Computed values

DFT-HSE06 run on Hg2ZnGeTe4 (I-42m, no. 121) finished: calculated band gap = 0.5 eV
HSEsol run on BeIn15As15Se (Cm, no. 8) finished: calculated band gap = 0.0 eV
DFT-HSE06 run on Zn2O(SeO3) (P213) finished: calculated band gap = 4.9 eV
r2SCAN+rVV10 run on K2Au (P63/mmc, no. 194) finished: calculated band gap = 0.0 eV
DFT-HSE06 run on Ca2AuBi (Fm-3m) (remark: without spin-orbit coupling) finished: calculated band gap = 0.0 eV
GW (G₀W₀@r2SCAN) run on cubic Sc2O3 (Ia-3, no. 206), start: r²SCAN finished: calculated band gap = 6.5 eV [experiment: band gap 6.0 eV (cubic)]
HSEsol run on TlBa6Bi5Cl30 (P-1, no. 2) finished: calculated band gap = 3.2 eV
DFT-r2SCAN run on Sr3V2O8 (R-3c, no. 167) finished: calculated band gap = 4.1 eV [experiment: Sr3V2O8 (R-3m): band gap 3.75 eV (powder, UV-vis diffuse reflectance)]
G0W0 with spin-orbit coupling run on BaBeTe2 (I-42d) finished: calculated band gap = 2.2 eV
DFT-HSE06 run on SnF2 (Pbcn, no. 60) finished: calculated band gap = 4.0 eV
DFT-r2SCAN run on Ba2IrTaO6 (Fm-3m, no. 225) finished: calculated band gap = 1.9 eV
DFT-HSE06 run on GaAlIr2Te8 (P2, no. 3) finished: calculated band gap = 0.0 eV
DFT-HSE06 run on Be8Se3S5 (P-4) finished: calculated band gap = 3.7 eV
DFT-r2SCAN run on LiGeO2F (Pm, no. 6) finished: calculated band gap = 3.0 eV
DFT-r2SCAN run on BaY3Pt4 (Pmmn, no. 59) finished: calculated band gap = 0.0 eV
GW (G₀W₀@r2SCAN) run on Ga2Ge2S5 (Pna21, no. 33), start: r²SCAN finished: calculated band gap = 3.1 eV
DFT-r2SCAN run on NiPt (P63/mmc, no. 194) finished: calculated band gap = 0.0 eV [experiment: Pt0.5Ni0.5 (alloy, disordered fcc, Fm-3m): band gap 0 eV (a metal, no gap)]
DFT-r2SCAN run on TlAuSe (Cmcm, no. 63) finished: calculated band gap = 0.7 eV
DFT-r2SCAN run on Ti6TlB11 (Cmmm, no. 65) finished: calculated band gap = 0.0 eV
DFT-HSE06 run on CdMnTe2 (P-4m2, no. 115) finished: calculated band gap = 2.5 eV [experiment: CdMnTe2 (alloy, F-43m): band gap 2.2 eV (293 K, optical absorption edge)]
DFT-HSE06 run on Ac2FeAlO6 (Fm-3m) finished: calculated band gap = 3.6 eV
DFT-HSE06 run on CsGeOF (Pna21, no. 33) finished: calculated band gap = 4.0 eV
DFT-r2SCAN run on WIr2 (Cmcm, no. 63) finished: calculated band gap = 0.0 eV
DFT-HSE06 run on LiBiO3 (R3c, no. 161) finished: calculated band gap = 1.8 eV [experiment: LiBiO3 (Pccn): optical gap 1.63 eV (diffuse reflectance)]
HSEsol run on Sn2Ge7Si2 (P42/ncm, no. 138) finished: calculated band gap = 1.1 eV
DFT-HSE06 run on YAgF4 (Pnma) finished: calculated band gap = 4.4 eV
G0W0 with spin-orbit coupling run on HgCd7Te8 (F-43m) finished: calculated band gap = 1.2 eV
DFT-HSE06 run on Li2Sn4B9N9Se8 (P3m1, no. 156) finished: calculated band gap = 0.0 eV
DFT-r2SCAN run on NaTa7W6Bi2 (P4/mmm) finished: calculated band gap = 0.0 eV
DFT-HSE06 run on BiHf4Zr3O16 (P1) finished: calculated band gap = 1.7 eV
DD-r2SCANH with spin-orbit coupling run on TaAsO5 (Ama2) finished: calculated band gap = 6.4 eV
DFT-HSE06 run on SiTeS (P21/c, no. 14) finished: calculated band gap = 2.7 eV